formula & symmetry & method & remark & result & lab value \\
\hline
Rb2NiP2 & Cmcm & r2SCAN & - & shear modulus 14 GPa; Young's modulus 34 GPa & - \\
CsNiWBr6 & F-43m & r2SCAN+rVV10 & the magnetic order is undecided & magnetic moment 0.00 μB per atom & - \\
hexagonal Th7Ni3 & P63mc, hexagonal & PBE & - & volume 26.1 Å³ per atom & volume 26.23 Å³/atom (diffraction) \\
Li3FeO4(O2) & P-4c2 & PBE & - & formation energy -1.27 eV per atom & - \\
tetragonal RbTlTe2 & I-4m2, tetragonal & r2SCAN & - & density 5.70 g/cm³; energy above competing phases 51 meV/atom; cohesive energy 2.47 eV/atom & - \\
SrAuAs & P63/mmc & r2SCAN & - & density 8.03 g/cm³; cohesive energy 3.76 eV/atom; states at Fermi level 0.033 per eV per atom & - \\
tetragonal Ca3Mn2Ge3O12 garnet & - & r2SCAN+U & - & volume 11.7 Å³ per atom & volume 11.68 Å³/atom (diffraction) \\
rhombohedral Li2SrCa2O4 & R-3m, rhombohedral & an optimally tuned hybrid with spin-orbit coupling & - & computed band gap 6.37 eV & - \\
rhombohedral FeCo7Cu & R3, rhombohedral & r2SCAN & - & magnetic moment 1.80 μB per atom & - \\
tetragonal NbSbO & P4/nmm, tetragonal & r2SCAN & - & volume 19.0 Å³ per atom & - \\
orthorhombic PNCl2 & Ama2, orthorhombic & rev-vdW-DF2 & - & formation energy -0.64 eV per atom & P3N3Cl6 (Pnma): formation enthalpy -194.1 kcal/mol (298 K) \\
monoclinic YScNiAl2 & C2/m, monoclinic & r2SCAN & - & volume 19.6 Å³ per atom & - \\
rhombohedral IrTe6Br3 & R-3c, rhombohedral & PBE & - & density 5.65 g/cm³; energy above competing phases -41 meV/atom; cohesive energy 2.89 eV/atom & - \\
hexagonal Sc3RhPt2Sn3 & P-62m, hexagonal & r2SCAN & - & volume 19.1 Å³ per atom & - \\
tetragonal Sc2NbNi2C5 & I4/mmm, tetragonal & r2SCAN & - & formation energy -0.42 eV per atom & - \\
tetragonal CsBF4 & I41/amd, tetragonal & r2SCAN & - & magnetic moment 0.00 μB per atom & - \\
C14 FeBe2 & P63/mmc, hexagonal & PBE & - & density 4.79 g/cm³; energy above competing phases -89 meV/atom; cohesive energy 4.40 eV/atom; states at Fermi level 0.32 per eV per atom & density 4.632 g/cm³ (X-ray density) \\
rhombohedral Li3Ti3O7 & R3, rhombohedral & r2SCAN & - & volume 9.5 Å³ per atom & - \\
triclinic KBa2CoO5 & P-1, triclinic & r2SCAN+U & - & computed band gap 0.40 eV & - \\
hexagonal YMg3N3 & P63/mmc, hexagonal & r2SCAN & - & computed least direct gap 2.69 eV & - \\
tetragonal CoMnSe2 & I-42d, tetragonal & r2SCAN+rVV10 & - & density 5.00 g/cm³; energy above competing phases 33 meV/atom; cohesive energy 4.05 eV/atom & - \\
tetragonal V2H & P42/mmc, tetragonal & r2SCAN & - & formation energy -0.08 eV per atom & - \\
Ruddlesden–Popper Sr3V2O7 & - & r2SCAN+U & - & density 5.24 g/cm³; energy above competing phases 4 meV/atom & - \\
triclinic K5Ti3O8 & P-1, triclinic & r2SCAN+rVV10 & - & computed least direct gap 1.55 eV & - \\